First-principles data

Q: What does DFT (r2SCAN) give for LaScTaNbO8 in I-4, No. 82?
A: The effective mass of electrons is 2.64 m_0.

Task: estimate the r2SCAN+D3(BJ) result for a freestanding sheet of In5GaTe3Se3 in Cm, No. 8 (1 ML).
Answer: conduction band minimum below the vacuum level 3.94 eV

As measured, VFe (Pm-3m) has a saturation moment per atom of 0.41 μB (saturation magnetisation).
Task: estimate the AM05 result for VFe in Pm-3m.
Answer: magnetic moment per atom 0.37 μB per atom

Task: estimate the DFT-PBE result for a film with its surfaces parallel to the (311) planes of AuGe2 (thickness of about 8 Å, with substitution of the outermost Ge by Sn).
Answer: theoretical E_gap 0.00 eV

Task: estimate the DFT (r2SCAN) result for a sheet of Sn2Pt2Se7S (remark: doubtful: it includes the strain energy of another functional's geometry).
Answer: mixing energy relative to isostructural SnPtS4 and SnPtSe4 sheets 6.798 meV atom⁻¹

Task: estimate the SCAN result for a film with its surfaces parallel to the (110) planes of SrS (thickness: approx. 8 Å).
Answer: E_vac − E_VBM 4.36 eV

As measured, bulk Al2O3 (α (corundum), R-3c) has a band gap of 9.0 eV (approximate value).
Task: estimate the DFT-PBEsol result for a (001)-oriented θ-Al2O3 surface (film 5.5 angstroms in thickness).
Answer: theoretical direct band gap 3.008 eV

Q: What does DFT (LDA) give for a (10-10)-oriented VMoAs2 surface in P-3m1, No. 164 (film 8.6 angstroms in thickness) (remark: doubtful: it includes the strain energy of another functional's geometry)?
A: The surface energy γ is 1.70 J/m².

Q: What does SevenNet-0 (machine-learned potential) give for the (010) surface of W2MoGeSi5 in Cm (4.5 Å film)?
A: The surface energy γ is 1.21 J/m².

Task: estimate the DFT (r2SCAN) result for the neutral point defect H_i in ordered Sn0.25Ge0.75 in R3m, No. 160 (supercell of 28 atoms).
Answer: largest displacement magnitude among host-lattice atoms 0.456 Å

Q: What does DFT (r2SCAN) give for SiSbAsO7 in P6_3, No. 173 (remark: doubtful: the cell and its end members may not have kept one structure)?
A: The mixing energy relative to SiSb2O7 and SiAs2O7 in the P63/m structure is 16.99 meV atom⁻¹.

Task: estimate the DFT-PBE result for a (110)-oriented Li2RhGa surface in F-43m, No. 216 (film 8.4 angstroms in thickness).
Answer: density of states within about 0.2 eV of the Fermi energy 0.437 states/eV per atom